| compound | symmetry | case | method | remark | result | measured |
|---|---|---|---|---|---|---|
| hexagonal BiTe | P6_3/mmc | - | LDA | doubtful: it includes the strain energy of another functional's geometry | formation energy per atom 0.2 eV per atom | BiTe (P-3m1): formation enthalpy = -34 kJ/mol (298 K, EMF of concentration cells) |
| defect chalcopyrite HgGa2S4 | I-4 | -1% uniaxial strain along [001] | PBEsol | without LO-TO splitting | highest phonon wavenumber at q = 0 (without LO–TO splitting) 359 cm^-1 | - |